## ScAuS$_{2}$ (#194)
HSE06 hybrid DFT results
calculated energy gap: 1.96 eV

## ordered GaAs$_{0.75}$P$_{0.25}$ (#215)
HSE06 hybrid DFT results
calculated energy gap: 1.76 eV
measured: GaAs0.75P0.25 (alloy, F-43m): band gap = 1.72 eV (film, photoluminescence)

## Na2SiOS2 (Cmc21)
HSE06+D3 results
calculated energy gap: 4.67 eV

## GaZn$_{3}$Cu$_{4}$ (#123)
r2SCAN meta-GGA results
calculated energy gap: 0.00 eV